barium molybdenum phosphide (BaMo2P2) in I4/mmm, #139 by PBEsol => average volume per atom 20.2 Å^3/atom
Li-Yb-Ga compound LiYbGa4 in P-6m2, #187 by r2SCAN => average volume per atom 18.3 Å^3/atom
potassium sodium niobium oxide (K4NaNb3O10) in Cm, #8 by r2SCAN => average volume per atom 16.9 Å^3/atom
SbSeBr (antimony selenobromide) in Pnma, #62 by r2SCAN+rVV10 => average volume per atom 28.9 Å^3/atom
LiTaN2 in P63/mmc by r2SCAN+rVV10 => average volume per atom 10.5 Å^3/atom
Ta-W-Re-Ru compound Ta3W5ReRu in P4mm, #99 by PBE => average volume per atom 16.4 Å^3/atom
cerium iron boride (CeFeB4) in Cmmm, #65 by r2SCAN => average volume per atom 10.1 Å^3/atom
NaMgH3 (sodium magnesium hydride) in Pnma, #62 by r2SCAN => average volume per atom 11.0 Å^3/atom [experimental value: volume 11.38 Å³/atom (diffraction)]
ThOsC2 in Amm2 by r2SCAN+rVV10 => average volume per atom 14.6 Å^3/atom
KSeO2F (potassium fluoroselenite) in P21/m, #11 by r2SCAN+rVV10 => average volume per atom 17.6 Å^3/atom
barium bismuth iodide (Ba4Bi4I3) in I4/mmm, #139 by optB86b-vdW => average volume per atom 39.5 Å^3/atom
copper iridium oxide (Cu2IrO3) in C2/m, #12 by r2SCAN => average volume per atom 11.8 Å^3/atom
platinum aluminum boride (Pt5Al2B) in Cmmm, #65 by PBE => average volume per atom 14.1 Å^3/atom
Li-Sn compound Li2Sn in I4/mmm, #139 by r2SCAN => average volume per atom 18.6 Å^3/atom
In2O5C in Pnma, #62 by HSE06 => average volume per atom 12.4 Å^3/atom
barium gold hydride (BaAu2H4) in P-3m1, #164 by r2SCAN => average volume per atom 15.2 Å^3/atom
KICl2 (potassium dichloroiodate) in R-3m, #166 by PBE => average volume per atom 43.4 Å^3/atom [experimental value: KICl2 (P21/c): volume 33.47 Å³/atom (diffraction)]
AlN (aluminum nitride) in Fm-3m, #225 by HSE06 => average volume per atom 8.2 Å^3/atom [experimental value: AlN (P63mc): volume 10.43 Å³/atom (diffraction)]
lithium bismuth oxide (Li4Bi2O5) in Cmcm, #63 by r2SCAN => average volume per atom 12.8 Å^3/atom
lithium aluminum silicide (LiAlSi) in P4/nmm, #129 by r2SCAN => average volume per atom 17.8 Å^3/atom [experimental value: LiAlSi (F-43m): volume 17.38 Å³/atom (diffraction)]
hafnium beryllium germanide (HfBe2Ge2) in P-3m1, #164 by r2SCAN => average volume per atom 15.4 Å^3/atom
Mg3Hg2Sn in Pmma by PBEsol => average volume per atom 21.4 Å^3/atom
BeCs2GeSe4 in Fddd, #70 by r2SCAN+rVV10 => average volume per atom 31.9 Å^3/atom
Ca-Mg-Hg compound CaMg4Hg in Cmcm, #63 by r2SCAN => average volume per atom 25.1 Å^3/atom